Simulation summary

| crystal | space group | case | theory | remark | result | lab value |
|---|---|---|---|---|---|---|
| TiPtAl2 | Fm-3m | +0.5% [110] uniaxial strain | EAM (force field) | - | E(ε) − E(0) -5.479 meV per atom; tension-positive uniaxial stress -6.713 GPa | - |
| beta-Mg3As2 | P-3m1 | - | r2SCANh | - | calculated electronic band gap 1.84 eV | Mg3As2 (cubic, Ia-3): band gap = 2.6 eV |
| MgCdZnS3 | P3m1 | +1.2% (0001) biaxial strain | PBEsol | - | reciprocal of the direction-averaged inverse hole effective mass 0.478 m0 | - |
| Pb2FeTaO6 | P4/mmm | applied [110]–[001] shear of +3.6% | PBE+U | not the ground state | magnetic moment per atom 0.50 μ_B/atom | - |
| Cs6OCl4 | R-3c | -2% (0001) biaxial strain | PET-OMat-S+D3(BJ) (machine-learned potential) | - | E(ε) − E(0) 2.478 meV per atom; average of the two in-plane principal stresses (tension taken as positive) -0.537 GPa | - |
| Sr3ReCrO7 | I4mm | - | r²SCAN | - | magnetic moment per atom 0.00 μ_B/atom | - |
| PbTi2HfO6 | P4/mmm | at the lattice parameters of BaTi2HfO6 | PBEsol | - | N(E) within ~0.2 eV of EF 0.605 states/eV per atom | - |
| BaAl2ZrO6 | P2_1/m | at 6 gigapascals | PBEsol | - | maximum first-shell bond length around oxygen 1.870 Å; ΔV/V -6.419 % | - |
| HfSiC2 | Pmm2 | - | r²SCAN | - | N(E) within ~0.2 eV of EF 0.336 states/eV per atom | - |
| ScGaAl6N8 | C2/m | - | PBE | doubtful: it includes the strain energy of another functional's geometry | ΔEf -1.27 eV per atom | - |
| MoSTe | P-3m1 | (0001) biaxial strain, ε∥ = +3%, ε⊥ = 0 | PBE | doubtful: the gap is so narrow that the bands may be crossed or inverted | calculated lowest direct band-gap energy E_dir 1.168 eV | - |
| Li2AuCl3 | P-3m1 | at the lattice parameters of In2AuCl3 | PBEsol | - | average nearest-neighbor distance 2.950 Å; average of the 6 shortest interatomic distances from the Li site 3.009 Å | - |
| Mn3Fe5 | Cmm2 | at 12 gigapascals | PET-OMat-S (machine-learned potential) | - | V/N 10.3 Å³/atom | - |
| Mg3Hg3Se2Te4 | P3m1 | - | PET-MAD-S 1.6 (machine-learned potential) | - | ΔEf -0.73 eV per atom | - |
| LaY | R3m | -1.5% (0001) biaxial strain | r²SCAN | - | V/N 34.4 Å³/atom | - |
| GeSiAs2O | Cc | - | PBEsol | - | reciprocal of the direction-averaged inverse hole effective mass 0.495 m0 | - |
| In3BN4 | P3m1 | - | LAK | - | reciprocal of the direction-averaged inverse hole effective mass 0.205 m0 | - |
| SnPtS4 | C2/m | - | optB88-vdW | - | lowest zone-center optical phonon frequency (negative if imaginary) 93.52 1/cm | - |
| Zn4InAlO7 | P6_3/mmc | - | r²SCAN | - | average electron effective mass 0.26 m0 | - |
| Ta3W2C5 | C2/m | - | PET-OMat-S (machine-learned potential) | - | ΔEf -0.28 eV per atom | - |
| Pt2GeSi | Pmc2_1 | applied [100]–[001] shear of +2.25% | PBE | - | calculated electronic band gap 0.00 eV | - |
| ilmenite-type MgGeO3 | R-3 | at 3 gigapascals | PBEsol+D3(BJ) | - | calculated lowest direct band-gap energy E_dir 4.204 eV | MgGeO3 (Pbca) at ambient pressure: optical gap = 5.68 eV (polycrystal, 295 K, diffuse reflectance) |
| MnPtNi2 | Pmm2 | +2% (001) biaxial strain | PBEsol | - | N(E) within ~0.2 eV of EF 1.035 states/eV per atom; average Fermi velocity 2.466 10⁵ m/s; spin polarization near EF -24.19 %; highest spin magnetic moment among all atomic sites 3.539 Bohr magnetons; E(ε) − E(0) 8.240 meV per atom; average of the two in-plane principal stresses (tension taken as positive) 5.603 GPa | - |
| NiSi3P4 | I-42m | (110) biaxial strain, ε∥ = +1.5%, ε⊥ = 0 | SevenNet-l3i5+D3(BJ) (machine-learned potential) | - | E(ε) − E(0) 5.954 meV per atom; average of the two in-plane principal stresses (tension taken as positive) 3.587 GPa | - |